DFT results

LiI (space group Fm-3m) was studied in r2SCAN meta-GGA, where its VRH Poisson's ratio equals 0.227, its longitudinal sound speed in the polycrystalline material equals 3.088 km s⁻¹, its speed of sound (shear waves, polycrystal) equals 1.835 km s⁻¹ and its θ$_D$ from the mean sound velocity equals 201.9 K. In the lab, LiI (Fm-3m) shows a Poisson's ratio of 0.264 (single crystal, 300 K), a longitudinal speed of sound of 2.844 km/s (NaCl structure, polycrystal, derived from elastic constants and density, VRH average), a transverse speed of sound of 1.608 km/s (isotropic speed) and a Debye temperature of 177 K (NaCl structure, 298 K, from elastic constants, from room-temperature elastic constants).
Zn$_6$Bi$_3$As (space group R$\bar{3}$m, no. 166) was studied in PET-MAD-S 1.6 (machine-learned potential), where its lowest Γ-point phonon frequency excluding acoustic modes (imaginary reported as negative) equals -41.25 cm⁻¹.
Within DFT (PBE), TiPtSi (space group F-43m) (+1% uniaxial strain along [001], other dimensions held) is found to have a total energy per atom referenced to zero strain of 1.051 meV atom⁻¹ and a uniaxial normal stress (compression negative) of 2.200 GPa.
Within PBE+D4, ordered AlP$_{0.5}$As$_{0.5}$ (space group R3m, no. 160) is found to have a calculated bandgap energy of 1.43 eV.
YBiTeSe (space group R3m, no. 160) was studied in SevenNet-l3i5 (machine-learned potential), where its lowest Γ-point phonon frequency excluding acoustic modes (imaginary reported as negative) equals 24.21 cm⁻¹.
CdPbSe$_2$ (space group P3m1, no. 156) was studied in DFT (PBE), where its CBM effective mass equals 0.35 m0.
Within DFT (PBE), perovskite lanthanum lutetium oxide is found to have a formation energy of -3.58 eV per atom.
MgGeO$_2$ (space group P4mm, no. 99) was studied in rev-vdW-DF2, where its D$_{calc}$ equals 3.495 g/cm³, its avg. NN distance r$_{NN}$ equals 2.037 Å, its unit-cell edge length a equals 3.871 Å, its lattice constant c equals 12.27 Å and its average Ge-site bond length (4 nearest neighbors) equals 2.148 Å.